Calculated properties

Compound  Symmetry  System  Functional  Remark  ω_max(Γ) [cm⁻¹]  expt.
LuScAl2O6  I-42m  same cell size and shape as LaScAl2O6  SevenNet-l3i5+D3(BJ) (machine-learned potential)  without LO-TO splitting  734  -
RuNbO4  Cmmm  -  PBEsol  without LO-TO splitting  688  -
TlGa3AlP5  R3m  -  PET-MAD-S 1.6 (machine-learned potential)  without LO-TO splitting  445  -
TaSnS4  P-6m2  -  optB88-vdW  without LO-TO splitting  381  -
NaBiF6  R-3  -  PBEsol  without LO-TO splitting  543  -
Li2AuSn  F-43m  -  PET-OMat-S (machine-learned potential)  without LO-TO splitting  325  -
MnPtCuNi5  Pmmm  -  SevenNet-0 (machine-learned potential)  without LO-TO splitting  251  -
PTaBr8  P2/m  -  r2SCAN+D3(BJ)-ATM  without LO-TO splitting  259  -
zinc-blende SiGe  F-43m  +1.2% biaxial strain in the (110) plane  PBE  without LO-TO splitting  396  Si0.5Ge0.5 (diamond-type random alloy, Fd-3m): highest zone-centre phonon = 490 cm⁻¹ (film, 300 K, Raman scattering)
Ni2AuCuSn4  P2/m  -  SevenNet-l3i5 (machine-learned potential)  without LO-TO splitting  224  -
Hg2Cd4Se3Te3  P3m1  -  PBEsol  without LO-TO splitting  189  -
zirconium chloride  P2/c  biaxially strained by +1.5% in the (010) plane  PBE+D3(BJ)  without LO-TO splitting  394  -
Pb2SnTiO6  Pmm2  -  PBE  without LO-TO splitting  701  -
In6AlPAs6  Cm  -  SevenNet-0+D3(BJ) (machine-learned potential)  without LO-TO splitting  341  -
4H-Cu  P63/mmc  -  MACE-MPA-0 (machine-learned potential)  without LO-TO splitting  237  -
Mg3ZnO4  P4/mmm  -  PBE  without LO-TO splitting  591  -
AlCu  P4/mmm  (001) in-plane biaxial strain of +2.25%, no out-of-plane cell relaxation  MACE-MPA-0 (machine-learned potential)  without LO-TO splitting  207  -
TaAs  I41md  +3% biaxial strain in the (110) plane, other dimensions held  PBEsol  without LO-TO splitting  238  unstrained TaAs (non-centrosymmetric body-centred tetragonal, I41md): highest zone-centre phonon = 260.9 cm⁻¹ (single crystal, 300 K, polarized Raman scattering)
In6MoO12  R-3  -  PET-OMAD-S (machine-learned potential)  without LO-TO splitting  764  -
zinc-blende GeC  F-43m  +2.4% uniaxial strain along [111]  r²SCAN  without LO-TO splitting  668  -
caesium silver indium chloride double perovskite  -  ε_[111] = +2%, uniaxial  PBEsol  without LO-TO splitting  273  unstrained Cs2AgInCl6 (Fm-3m): highest zone-centre phonon = 298 cm⁻¹ (powder, Raman spectroscopy)
GaTaC2  P6_3mc  same cell size and shape as GaVC2  PBEsol  without LO-TO splitting  901  -
3C-SiC  F-43m  +3% uniaxial strain along [110]  Vashishta (force field)  without LO-TO splitting  885  unstrained SiC (3C (zinc blende), F-43m): highest zone-centre phonon = 797.5 cm⁻¹ (292 K, FTIR reflectance)
LiAg2Al  P4/mmm  biaxially strained by +1.5% in the (001) plane  r²SCAN  without LO-TO splitting  361  -
GeBiSbS4  R3m  -  rVV10  without LO-TO splitting  270  -
CaZrIr6Si4  P6/mmm  -  MACE-MPA-0 (machine-learned potential)  without LO-TO splitting  457  -
ZrCrN2  P-3m1  -  SevenNet-l3i5 (machine-learned potential)  not the ground state; without LO-TO splitting  437  -
CaFCl  P4/nmm  biaxially strained by +1.5% in the (001) plane  LDA  without LO-TO splitting  350  -
SnSi7C8  Pm  -  PET-MAD-S 1.6 (machine-learned potential)  without LO-TO splitting  923  -
RbOs2S6  Fd-3m  -  MACE-MPA-0 (machine-learned potential)  without LO-TO splitting  373  -
indium oxide chloride  -  2D sheet, biaxial in-plane strain ε = +1.2%  PBE  without LO-TO splitting  562  -
ScZn2  I4/mmm  -  PBEsol  without LO-TO splitting  208  -